## cesium rhodium oxide CsRh3O6 [Cmcm, no. 63], (001) face
r2SCAN results
work function Φ: 2.62 eV

## cobalt distannide (CoSn2) [I4/mcm, no. 140], (100) face
r2SCAN results
work function Φ: 4.37 eV

## W2MnB4 [Immm], (015) surface
r2SCAN results
work function Φ: 4.86 eV

## intermetallic YZrNi2 [P2_1/m, no. 11], (001) face, without spin polarization
r2SCAN results
work function Φ: 2.35 eV

## intermetallic Ti5Al7 [C2/m, no. 12], (11-1) face
r2SCAN results
work function Φ: 4.41 eV

## HfTi2N3 [Immm], (150) surface
r2SCAN results
work function Φ: 2.59 eV

## potassium manganese telluride KMnTe2 [I-4m2, no. 119], (114) face
r2SCAN results
work function Φ: 4.44 eV

## titanium copper silicide Ti3CuSi3 [Cmcm, no. 63], (113) face
r2SCAN results
work function Φ: 4.51 eV

## intermetallic MnGa2 [P-1, no. 2], (1-10) face
r2SCAN results
work function Φ: 4.17 eV

## lanthanum nickel sulfide La2Ni2S [R-3m, no. 166], (01-18) face, without spin polarization
PBEsol results
work function Φ: 3.19 eV

## intermetallic SrSn2Bi [Cmcm, no. 63], (131) face
r2SCAN+rVV10 results
work function Φ: 3.73 eV

## 1T-titanium diselenide [P-3m1, no. 164], (0001) face
r2SCAN+D4 results
work function Φ: 5.52 eV

## zirconium nitride Zr2N [I4_1/amd, no. 141], (100) face
PBEsol results
work function Φ: 3.15 eV

## intermetallic LiNiSn [P6_3/mmc, no. 194], (10-10) face, without spin polarization
r2SCAN results
work function Φ: 2.96 eV

## intermetallic Os2TiSn [Fm-3m, no. 225], (100) face
r2SCAN+rVV10 results
work function Φ: 4.82 eV

## calcium cobalt boride CaCoB2 [Pnma, no. 62], (011) face
r2SCAN results
work function Φ: 1.67 eV

## intermetallic La2TmRu2 [I4/mmm, no. 139], (001) face
r2SCAN results
work function Φ: 2.77 eV

## zirconium ruthenium oxide Zr6RuO [P-1, no. 2], (100) face
r2SCAN results
work function Φ: 3.22 eV

## lithium calcium tin oxide Li2Ca9Sn3O4 [Cmmm, no. 65], (041) face
r2SCAN+rVV10 results
work function Φ: 2.99 eV

## scandium zirconium carbide Sc4ZrC4 [I4/m, no. 87], (001) face
r2SCAN results
work function Φ: 3.83 eV

## Pt6Al3Ge2Si [P2_1, no. 4], (30-2) face
PBEsol results
work function Φ: 4.45 eV

## gold (Au) [Im-3m, no. 229], (111) face
r2SCAN results
work function Φ: 5.06 eV
experiment: Au (Fm-3m): work function 5.31 eV ((111) face)

## tantalum niobium tin carbide TaNb2SnC2 [P6_3/mmc, no. 194], (0001) face
r2SCAN results
work function Φ: 4.81 eV

## AcCdSbSe [Pmmn, no. 59], (101) face
r2SCAN+rVV10 results
work function Φ: 4.51 eV

## intermetallic Pt3Au3Zn2Al4 [P-3m1, no. 164], (01-14) face
r2SCAN results
work function Φ: 4.84 eV

## Th2O2Se [P-3m1], (10-12) surface
r2SCAN results
work function Φ: 2.69 eV

## ScTiRu4AlSi [P4/mmm, no. 123], (111) face
r2SCAN results
work function Φ: 4.03 eV

## intermetallic CaIr2Be2 [I4/mmm, no. 139], (101) face
r2SCAN results
work function Φ: 2.72 eV

## inverse perovskite La3SnN, (110) face
r2SCAN results
work function Φ: 2.26 eV

## tantalum cobalt silicide TaCoSi [Pnma, no. 62], (112) face, without spin polarization
PBEsol results
work function Φ: 4.68 eV

## Y6Zr3N8F2 [R-3m, no. 166], (0001) face
r2SCAN+rVV10 results
work function Φ: 2.75 eV

## intermetallic RbCuAu4 [Cmmm, no. 65], (201) face
r2SCAN results
work function Φ: 3.71 eV